Computed values

1. ThOs2SiC (space group Cmcm): r2SCAN volume 15.9 Å³ per atom
2. BaHfN2 (space group P4/nmm): r²SCAN+rVV10 volume 17.7 Å³ per atom
3. RhSCl (space group P6_3mc): r²SCAN+D4 volume 19.1 Å³ per atom
4. Zr3N2S2Cl2 (space group P-3m1): r²SCAN+rVV10 volume 19.4 Å³ per atom
5. BaCu2Pd4O8 (space group Cmmm): r2SCAN volume 13.2 Å³ per atom
6. KCrF4 (space group P4/mbm): r²SCAN+U volume 14.3 Å³ per atom
7. PbLaO2Cl (space group P4/nmm): r²SCANh volume 20.2 Å³ per atom
8. Cu3Mn3O8 (space group C2/m): r2SCAN volume 10.1 Å³ per atom
9. K2Li2SiO4 (space group P-1): r2SCAN volume 13.1 Å³ per atom
10. BaFeI4 (space group I-42m): r2SCAN volume 43.6 Å³ per atom
11. CaTb2Mg2 (space group I4/mmm): PBE volume 29.8 Å³ per atom
12. Cs2LiAcBr6 (space group Fm-3m): r²SCAN+rVV10 volume 36.6 Å³ per atom
13. double perovskite Sr2CaMoO6: r2SCAN volume 13.8 Å³ per atom [experiment: volume = 13.79 Å³/atom (diffraction)]
14. Li2BaZn2O4 (space group P4/m): r2SCAN volume 12.1 Å³ per atom
15. RbLiS (space group P4/nmm): r²SCAN+rVV10 volume 23.0 Å³ per atom [experiment: volume = 23.67 Å³/atom (diffraction)]
16. SbF3 (space group Pnma): r²SCAN+D4 volume 15.7 Å³ per atom [experiment: SbF3 (Ama2): volume = 16.76 Å³/atom (diffraction)]